Calculated properties

Crystal, Symmetry, System, Functional, Calculated smallest valence-to-conduction band gap at the same k-point [eV], measured
2H-WSSe, -, "2D slab, 2-layer slab", PBE, 1.084, "WSSe (alloy, P63/mmc): optical gap 1.77 eV (1 layer, micro-photoluminescence peak)"
(100) HgMg₂SeTe₂ surface, Imm2, 9.0 Å thin film, HSE06@PBE, 2.242, -
(001) monoclinic InGaO₃ surface, C2/m, 17.9 Å thin film, PBE, 0.531, "bulk InGaO3 (β-Ga2O3 type, C2/m): band gap 3.3 eV (approximate)"
alpha-cristobalite SiO2, P41212, "(001) surface, 8.8 Å film", HSE06@PBE, 5.595, "bulk SiO2 (P42/mnm): optical gap 8.75 eV (single crystal, 290 K, optical absorption threshold)"